We ran r2SCAN on SnCdCuAgSeS3 (P1, No. 1) (+3% equibiaxial strain in (010)) and found that its maximum distance from Sn to its first-shell neighbors is 2.565 Å and its ε_zz (z normal to the (010) plane) is -3.802 %.
When Ca3In2Al intermetallic (Cmmm, No. 65) is calculated with rev-vdW-DF2, the heat of formation is -0.42 eV/atom.
When zirconium monoarsenide (R3m, No. 160) is calculated with PBEsol (remark: doubtful), the ρ(300 K) is 42.8 micro-ohm cm. In experiments on ZrAs (P63/mmc), the resistivity is 393 μΩ cm (powder, 300 K, four-lead).
When Rb4AlGa3Si2Ge2 (Imm2) (+1.6% uniaxial strain along [001]) is calculated with r2SCAN, the lattice parameter a is 4.214 Å, the b-axis lattice constant is 23.13 Å, the c-axis length is 7.437 Å, the mass density is 3.572 g/cc, the average distance from each atom to its closest neighbor is 2.890 Å and the shortest bond length from Rb to its first coordination sphere is 3.774 Å.
When CuSnSeS2 (C2/m) (on the lattice of PdSnSeS2) is calculated with rVV10, the lowest zone-centre optic mode frequency (negative when imaginary) is 28.66 1/cm.
We ran DD-r2SCANH on ordered Cd0.25Zn0.75Se (P-43m, No. 215) (fixed MgZn3Se4 cell) and found that its calculated minimum direct energy gap is 2.425 eV. When Cd0.25Zn0.75Se (alloy, F-43m) is measured, the band gap is 2.46 eV (film, 15 K, photoluminescence).
When the vanadium lead oxide VPbO2 (R-3m, No. 166) (uniaxially strained by +2% along [1-100]) is calculated with HSE06, the calculated energy gap is 0.00 eV.
We ran r2SCAN+D3(BJ) on Cu3Sn2S2 (R-3m) and found that its heat of formation is -0.10 eV/atom.
We ran PBEsol on the zirconium rhodium arsenide ZrRhAs (F-43m, No. 216) and found that its compression modulus is 164 GPa.
We ran HSE06 on magnesium pyrovanadate (C2/m, No. 12) (fixed Cd2V2O7 cell) and found that its calculated energy gap is 4.23 eV.
We ran PBEsol on BaFe2PAs (I4mm) (-1.5% uniaxial strain along [100]) and found that its cell volume per atom is 17.9 Å^3/atom.
We ran mBEEF on the gallium yttrium nitride GaY4N5 (Imm2, No. 44) and found that its m_e* is 0.36 mₑ.
We ran PBEsol on η-Ti3N2 (R-3m) and found that its DOS within ~0.2 eV of E_F is 0.529 states/eV per atom, its G_Hill is 98.83 GPa, its Hill-averaged Young's modulus is 257.1 GPa, its elastic modulus C11 is 415.1 GPa, its elastic modulus C12 is 86.57 GPa and its elastic modulus C13 is 127.2 GPa.
We ran LDA on the cesium silver bromide CsAgBr2 (R-3m, No. 166) (remark: without LO-TO splitting) and found that its highest phonon wavenumber at q = 0 (without LO–TO splitting) is 138 1/cm.
When SnPbYI7 (Cm) is calculated with PBEsol (remark: without LO-TO splitting), the highest phonon wavenumber at q = 0 (without LO–TO splitting) is 184 1/cm.
When ZrGeO4 (Cmmm) (+1.6% biaxial strain in the (010) plane, other dimensions held) is calculated with rigid-ion Morse (force field), the E_strain is 12.91 meV atom⁻¹ and the mean biaxial stress (tension positive) is 11.20 GPa.
We ran PBEsol on chromium nitride (I4/mmm, No. 139) and found that its cell volume per atom is 8.4 Å^3/atom. As measured, CrN (Fm-3m) has a volume of 8.92 Å³/atom (diffraction).
We ran OFR2 on Zr3Pt2RhZn3 intermetallic (P-62m, No. 189) (remark: doubtful: it includes the strain energy of another functional's geometry) and found that its heat of formation is -0.77 eV/atom.
When B19 TiPt (Pmma) (+2% biaxial strain in the (001) plane) is calculated with r2SCAN, the cell volume per atom is 15.8 Å^3/atom. In experiments on unstrained TiPt (Pm-3m), the volume is 16.26 Å³/atom (diffraction).
When the barium mercury selenide BaHgSe2 (Amm2, No. 38) is calculated with PET-MAD-S 1.6 (machine-learned potential), the lowest zone-centre optic mode frequency (negative when imaginary) is 31.62 1/cm.
We ran r2SCAN on the strontium scandium copper telluride SrScCuTe3 (Cmcm, No. 63) (fixed BaScCuTe3 cell) and found that its average distance from each atom to its closest neighbor is 2.822 Å and its average nearest-neighbor distance at the 10-coordinate Sr site is 3.619 Å.
When Mg2Cd4TeSSe4 (C2/m) (-2.25% biaxial strain in the (001) plane, other dimensions held) is calculated with r2SCAN (remark: without LO-TO splitting), the highest phonon wavenumber at q = 0 (without LO–TO splitting) is 250 1/cm.
We ran r2SCAN on MgLaNi2P2 (P-3m1) (-1% biaxial strain in the (11-20) plane) and found that its ε_zz (z normal to the (11-20) plane) is 0.710 %.
When the silver mercury gallium sulfide AgHg2GaS4 (I-42m, No. 121) is calculated with LDA, the cell volume per atom is 22.5 Å^3/atom.
We ran r2SCAN+D3(BJ) on NaMg2AlS4 (I-42m) (-2.4% biaxial strain in the (100) plane) and found that its calculated minimum direct energy gap is 4.225 eV.
We ran optB88-vdW on the titanium rhodium arsenide TiRhAs (F-43m, No. 216) and found that its lowest zone-centre optic mode frequency (negative when imaginary) is 214.6 1/cm.
We ran PBEsol on Ca2AsP3N8 (P1, No. 1) and found that its cell volume per atom is 12.1 Å^3/atom.
When β-NaFeO2-type magnesium silicon nitride (uniaxially strained by +2.4% along [100]) is calculated with M05, the calculated energy gap is 6.84 eV. Experimentally, unstrained MgSiN2 (wurtzite-type superstructure, orthorhombic, Pna21) has a band gap of 5.6 eV (powder, X-ray absorption and emission spectroscopy).
We ran MACE-MPA-0 (machine-learned potential) on Sn2GeSe3 (P3m1) (-1.6% biaxial strain in the (11-20) plane) (remark: without LO-TO splitting) and found that its highest phonon wavenumber at q = 0 (without LO–TO splitting) is 168 1/cm.
When the tantalum niobium gallium boride TaNbGaB (Cm, No. 8) is calculated with PBEsol, the heat of formation is -0.49 eV/atom.
When RuNiCu (P3m1) is calculated with MVS, the DOS within ~0.2 eV of E_F is 1.107 states/eV per atom and the Fermi velocity averaged over the Fermi surface is 3.219 10⁵ m/s.
We ran r2SCAN+rVV10 on ordered In0.625Al0.375P (R3m, No. 160) and found that its calculated energy gap is 1.49 eV.